How well do first-principles methods describe YAG (Y3Al5O12) (Ia-3d)?

Formation energy. Calculations give -3.627 eV/atom with r²SCAN+D4, -3.624 eV/atom with SCAN, -3.437 eV/atom with PBE0, -3.349 eV/atom with PBEsol, -3.556 eV/atom with LAK, -3.577 eV/atom with r2SCAN, -3.309 eV/atom with SevenNet-0 (machine-learned potential), -3.465 eV/atom with BLYP, -3.657 eV/atom with LDA, -3.484 eV/atom with rev-vdW-DF2, -3.508 eV/atom with HSE06+D3, -3.258 eV/atom with PBE, -3.418 eV/atom with HSE06 and -3.655 eV/atom with B3LYP. Measurements give -7177 kJ/mol, or -3.719 eV/atom (formation enthalpy, 298 K, calorimetry).

C44. Calculations give 115 GPa with HSE06, 117 GPa with r²SCANh, 105 GPa with PBE, 107 GPa with BEEF-vdW, 112 GPa with LDA, 107 GPa with PBEsol, 118 GPa with HSE06+D3, 105 GPa with vdW-DF2, 115 GPa with PBE0, 105 GPa with rVV10, 117 GPa with HSEsol, 115 GPa with r2SCAN, 101 GPa with RPBE and 115 GPa with r²SCAN+rVV10. Measurements give 115 GPa (cubic), 115.1 GPa (garnet, single crystal, 300 K), 114 GPa (garnet, single crystal) and 113.7 GPa (single crystal).

C11. Calculations give 315 GPa with rev-vdW-DF2, 320 GPa with PBEsol, 336 GPa with LAK, 333 GPa with HSE06, 351 GPa with HSE06+D3, 318 GPa with vdW-DF3-opt2, 334 GPa with PBE0, 300 GPa with PBE, 319 GPa with revTPSS, 342 GPa with r²SCAN+rVV10, 280 GPa with RPBE, 344 GPa with LDA, 321 GPa with B3LYP and 336 GPa with r2SCAN. In the lab it is 333 GPa (cubic), 334 GPa (single crystal, 298 K) and 333.2 GPa (ultrasonic velocities).